compound	symmetry	case	functional	remark	result	experiment
orthorhombic Br2Cl4K2Os	Imm2	pressure: 2 GPa	HSE06	-	maximum atom-resolved spin moment 1.603 Bohr magnetons	-
KLi2MnO3	Cmcm	-	PBE+U	-	E_f -1.88 eV atom⁻¹	-
ε-FeSi	P2_13	under biaxial strain of -0.8% in the (001) plane	LDA	doubtful: the gap is so narrow that the bands may be crossed or inverted	computed lowest direct bandgap 0.129 eV	unstrained FeSi (cubic FeSi (B20), P213): smallest direct gap = 0.07 eV (single crystal, 7 K, spectroscopic ellipsometry)
Ni4InSi	P-6m2	-	PBE	-	lattice constant a 4.119 Å; unit cell dimension c 5.124 Å; crystallographic density Dx 8.329 g/cm^3; average nearest-neighbor distance ⟨dNN⟩ 2.397 Å	-
tetragonal Cd3S2Se	I-4m2	-	LDA	-	E_f -0.62 eV atom⁻¹	-
Y2Cl3Br3	Pm	-	PBE	doubtful: it includes the strain energy of another functional's geometry	E_f -2.13 eV atom⁻¹	-
monoclinic C8NbSi7	Cm	-	SevenNet-0 (machine-learned potential)	-	min. optical phonon freq. at Γ (imag. as negative) 112.1 cm⁻¹	-
wurtzite BP	P63mc	-3% uniaxial strain along [11-20]	HSE06	-	computed lowest direct bandgap 3.204 eV	BP (F-43m): smallest direct gap = 4.25 eV (film, photo- and electroreflectance)
trigonal N2SiZn	P3m1	+2.25% biaxial strain in (0001), no Poisson relaxation	GW (G0W0 from PBE)	-	computed lowest direct bandgap 1.179 eV	-
orthorhombic Cs2I6PbSn	Pmc2_1	under biaxial strain of -0.75% in the (001) plane	LDA	-	volume per atom 40.5 Å^3/atom	-
KBiTe2	R-3m	+0.8% biaxial strain in the (0001) plane	PBE	-	min. optical phonon freq. at Γ (imag. as negative) 59.33 cm⁻¹	-
α-Ge2Mo	-	+3% axial strain in the [001] direction	SevenNet-0 (machine-learned potential)	-	volume per atom 16.3 Å^3/atom	unstrained Ge2Mo (Pnma): volume = 15.65 Å³/atom (diffraction)
orthorhombic F3FeNa	Cmcm	↑↓↑↓ spin stacking of (001) planes	PBEsol	-	volume per atom 11.4 Å^3/atom	F3FeNa (Cmcm): volume = 11.95 Å³/atom (300 K, diffraction)
cubic OZn	F-43m	-	PBEsol	-	crystallographic density Dx 5.735 g/cm^3; average nearest-neighbor distance ⟨dNN⟩ 1.971 Å; lattice constant a 4.551 Å; mean O-site bond distance (CN = 4) 1.971 Å	a = 4.47 Å (zinc-blende); OZn (phase not stated): density = 5.68 g/cm³ (single crystal, hexagonal, class 6mm)
cubic AlBa2OsS6	Fm-3m	-	PBEsol	-	volume per atom 20.9 Å^3/atom	-
monoclinic Al3O6Sc	Cm	-	PW91	-	E_f -3.18 eV atom⁻¹	-
rhombohedral Cr2GeS6Si	R3	-	r²SCAN+rVV10	not the ground state	hole effective mass (harmonic mean over directions) 2.455 mₑ; maximum atom-resolved spin moment 2.798 Bohr magnetons	-
tetragonal Ba3HfO9Ti2	P4mm	-	LAK	-	computed lowest direct bandgap 2.527 eV	-
V12AsP6	P-6	-	PBE	-	E_f -0.80 eV atom⁻¹	-
trigonal LuO3Sc	P-3m1	-	optB88-vdW	-	hole effective mass (harmonic mean over directions) 0.885 mₑ	-
Mn4Zn3Pd	Im-3m	-	LDA	-	volume per atom 12.7 Å^3/atom	-
tetragonal N2OTi2Zr	I4mm	under biaxial strain of +0.5% in the (100) plane	PBE	-	computed energy band gap 0.00 eV	-
orthorhombic AsBIn2P2	Imm2	-	PET-OMAD-S (machine-learned potential)	without LO-TO splitting	highest phonon wavenumber at q = 0 (without LO–TO splitting) 698 cm⁻¹	-
BaPb2P2	P-3m1	-	PET-OMat-S (machine-learned potential)	-	volume per atom 32.4 Å^3/atom	-